Calculated properties

Q: What does GW (G₀W₀@PBEsol) give for ferroelectric orthorhombic HfO2 (+3% biaxial strain in the (001) plane)?
A: The calculated minimum direct band gap is 6.321 eV.
Experiment gives unstrained HfO2 (monoclinic, P21/c) a smallest direct gap of 5.61 eV (powder, 300 K, diffuse reflectance).

Task: estimate the PBE result for Ba2O6PbSn [P4/mmm].
Answer: lowest ω_opt(Γ) (< 0 if imaginary) 71.69 cm⁻¹

Q: What does rVV10 give for CaS4Sn2Zn [P4mm] (at 2 GPa)?
A: The DOS near EF (about ±0.2 eV) is 0.192 states/eV per atom.

Task: estimate the WC result for Mo2NbS8W [Pmm2].
Answer: DOS near EF (about ±0.4 eV) 0.289 states/eV per atom